According to r2SCAN, intermetallic YCo$_{2}$Ga$_{2}$ (I4/mmm) has a lattice constant a of 4.043 Å, a lattice constant c of 9.713 Å, a density of 7.244 g/cm³ and a mean distance to the nearest neighbour of 2.483 Å.
At the r2SCAN level, Al5 As6 In2 Sb1 (R3m) shows a lattice constant a of 4.137 Å, a lattice constant c of 71.47 Å, a density of 4.401 g/cm³ and a mean distance to the nearest neighbour of 2.503 Å.
At the r2SCAN level, lanthanum aluminum oxide (LaAlO) (P4/nmm) (+1% biaxial strain in the (001) plane) shows a lattice constant a of 4.033 Å, a lattice constant c of 8.442 Å, a density of 4.398 g/cm³, a mean distance to the nearest neighbour of 2.566 Å, a shortest distance from Al to its first shell of neighbours of 2.983 Å and a longest distance from Al to its first shell of neighbours of 2.983 Å.
According to r²SCAN+D3(BJ), C$_{28}$H$_{30}$O$_{2}$S$_{2}$ (P-1) (at 1.5 GPa) has a lattice constant a of 4.755 Å, a lattice constant b of 7.591 Å, a lattice constant c of 14.69 Å, a density of 1.472 g/cm³, a mean distance to the nearest neighbour of 1.165 Å and a shortest distance from S to its first shell of neighbours of 1.695 Å. In the lab, C28H30O2S2 (P-1) shows a = 5.118, b = 7.873, c = 15.815 Å (single crystal, 293 K, single-crystal X-ray diffraction, on the paper's own axes).